DFT results

Experimentally, CdS (F-43m) has a volume of 24.81 Å³/atom (diffraction). Within GGA-PBEsol, rocksalt CdS in Fm-3m is found to have an atomic volume of 19.6 Å³/atom. The (11-20) facet of magnesium platinum oxide (MgPtO2) in R-3m (film 5.9 angstroms in thickness) was studied in WC, where its electronic DOS in a window of about ±0.2 eV centered on the Fermi energy equals 1.062 states/eV per atom. In the lab, TiC (Fm-3m) shows a mean surface energy of 1.19 J/m² (face). Within GGA-PBE, rocksalt TiC(110) in Fm-3m (film 15.3 angstroms in thickness) is found to have a surface energy σ of 3.63 J m-2. Within GGA-PBE, ordered Ta0.5Nb0.5P(010) in Imm2 (film 8.4 angstroms in thickness) is found to have a surface energy σ of 2.73 J m-2.